Simulation summary

compound  space group  expt.  method  volume [Å^3/atom]
SrSc2Ga4  Immm  -  r2SCAN meta-GGA  22
AuAsSe  #29  -  r²SCAN+rVV10  23
CaNiH₄  #63  -  r2SCAN meta-GGA  9
RbNa₂SbO₄  #121  -  r2SCAN meta-GGA  17
CaPd₅Bi₂  #139  -  r2SCAN meta-GGA  19
Ca2CeThN4  P2/m  -  r2SCAN meta-GGA  16
C6H6N4Ni  Pbcn  volume = 9.98 Å³/atom (293 K, diffraction)  r²SCAN+rVV10  10
Ca₂FeVO₆  #14  -  r²SCAN+U  11